Simulation summary

r2SCAN gives TlK2InCl4 (space group P2/m) (remark: without LO-TO splitting) a maximum zone-center phonon frequency (no LO-TO splitting) of 152 cm^-1.
When ZnO (P63mc) is measured, the highest zone-centre phonon is 551.7 cm⁻¹ (single crystal, 10 K, inelastic neutron scattering). PBEsol gives zinc monoxide (ZnO) (space group P3m1, No. 156) (remark: without LO-TO splitting) a maximum zone-center phonon frequency (no LO-TO splitting) of 540 cm^-1.